Calculated properties

crystal; symmetry; lab value; theory; result
LaMgZnGa2; I-4m2; -; r²SCAN; "unscreened plasma energy of free electrons 4.06 eV; least unscreened plasma energy over polarisations 3.40 eV; lowest plasmon 13.09 eV; sunlight absorbed by an opaque piece 42 %; daylight through a 10 nm film 22 %; width of hyperbolic range 0.00 eV"
Cu4PtCa2Ge3; P-4m2, No. 115; -; r²SCAN; states at the Fermi level 0.36 per eV per atom
beta′-ZnAg; -; -; r²SCAN; "shear modulus 26.2 GPa; Young's modulus 72.8 GPa; Poisson ratio 0.39; density 9.29 g/cm³; hydrostatic bulk modulus 109 GPa; universal anisotropy index 11"
GaZn5Ba6; Cmmm, No. 65; -; r²SCAN; "field gradient Vzz (Ga) -1.24 ×10²¹ V/m²; field gradient's asymmetry (Ga) 0.28; quadrupole coupling size (Ga) 5.11 MHz; highest NQR line (Ga) 2.59 MHz"
Pd7Bi2Te2; C2/m; -; r²SCAN; "electrons per atom (filled shells, Pd 4d) 9.4; band centre from the Fermi level (filled shells, Pd 4d) -2.81 eV; electrons per atom (filled shells, Bi 6s) 1.8; band centre from the Fermi level (filled shells, Bi 6s) -11.10 eV; electrons per atom (filled shells, Bi 6p) 3.0; band centre from the Fermi level (filled shells, Bi 6p) -3.69 eV"
osmium diselenide; C2/m, No. 12; OsSe2 (Pa-3): volume 17.52 Å³/atom (diffraction); r2SCAN+rVV10; volume 21.0 Å³ per atom
In5Cu2Mg4; P2/m, No. 10; -; r²SCAN; "states at the Fermi level per eV per atom of its element (Cu 3d) 0.056; states at the Fermi level per eV per atom of its element (In 5s) 0.10; states at the Fermi level per eV per atom of its element (In 5p) 0.40"
BaPuCl6; R-3; -; r2SCAN+rVV10 shifted to the HSE06 gap; "refractive index at long wavelengths 1.77; electronic permittivity 3.13; refractive index at 589 nm 1.81; birefringence at long wavelengths 0.028; birefringence at 589 nm 0.037; Abbe number 22"
Sn6Nb6La; Immm, No. 71; -; r²SCAN; states at the Fermi level 0.31 per eV per atom
CrSc6Sb2; P-62m, No. 189; -; r2SCAN+SOC; spin magnetisation 0.06 T
WAlInO6; P-31c, No. 163; -; r²SCAN; "elastic constant (C11) 361 GPa; elastic constant (C12) 151 GPa; elastic constant (C13) 117 GPa; elastic constant (C33) 238 GPa; elastic constant (C44) 78.1 GPa; elastic constant (C15) 6.8 GPa"
MgNi2O3; P-3m1; -; r2SCAN+U; electron effective mass 2.00 electron masses